Calculated properties

Li2SnO2 (P-3m1)
functional: DFT-LDA
volume: 11.1 Å³ per atom

Ba<sub>2</sub>La<sub>2</sub>MnO<sub>6</sub> (I4/mmm, no. 139)
functional: GGA-PBEsol
lattice constant a: 3.779 Å
lattice constant c: 25.30 Å
density: 6.464 g/cm³
mean distance to the nearest neighbour: 2.262 Å
shortest distance from Mn to its first shell of neighbours: 1.890 Å
longest distance from Mn to its first shell of neighbours: 1.890 Å

PdPtSbCd (P3m1, no. 156)
functional: revTPSS
density of states within about 0.2 eV of the Fermi level: 0.447 states/eV per atom
mean Fermi velocity: 8.115 10⁵ m/s

MgGeZn<sub>2</sub>O<sub>4</sub> (Cm, no. 8)
functional: GGA-PBEsol
volume: 12.2 Å³ per atom

In<sub>4</sub>PAs<sub>3</sub> (Pm, no. 6)
functional: GGA-PBEsol
remark: without LO-TO splitting
top optical phonon: 302 cm⁻¹

CdZnTe<sub>2</sub> (P-3m1, no. 164)
functional: rev-vdW-DF2
volume: 31.1 Å³ per atom

Co<sub>5</sub>Pd<sub>3</sub>Si<sub>2</sub>Ge<sub>2</sub> (Pmm2, no. 25), P = 4.5 GPa
functional: RPBE
density of states within about 0.4 eV of the Fermi level: 0.763 states/eV per atom
spin polarisation near the Fermi level: -18.03 %
largest spin moment on one atom: 0.637 μB

HfZrSi<sub>2</sub> (Pmn2<sub>1</sub>, no. 31)
functional: GGA-PBE
density of states within about 0.4 eV of the Fermi level: 0.290 states/eV per atom

Ti<sub>4</sub>PtNi<sub>3</sub>Si<sub>4</sub> (Pm, no. 6), -2.4% (001) biaxial strain
functional: r²SCAN
remark: doubtful: the average over energy may be far from the value at the Fermi level itself, and can even change the other way
density of states within about 0.4 eV of the Fermi level: 0.433 states/eV per atom

Pb<sub>2</sub>AlTaO<sub>6</sub> (P4/mmm, no. 123)
functional: GW (G0W0@PBE)
calculated smallest direct gap: 2.848 eV

TiMo2S6, sheet
functional: GGA-PBEsol
mean distance to the nearest neighbour: 2.380 Å
height between the outermost atoms: 3.356 Å
lattice constant a: 3.186 Å
lattice constant b: 16.74 Å
mean distance from the Mo site to its 6 nearest neighbours: 2.423 Å

3C-SiC
functional: PBE+D3
volume: 10.5 Å³ per atom
experiment: volume 10.35 Å³/atom (diffraction)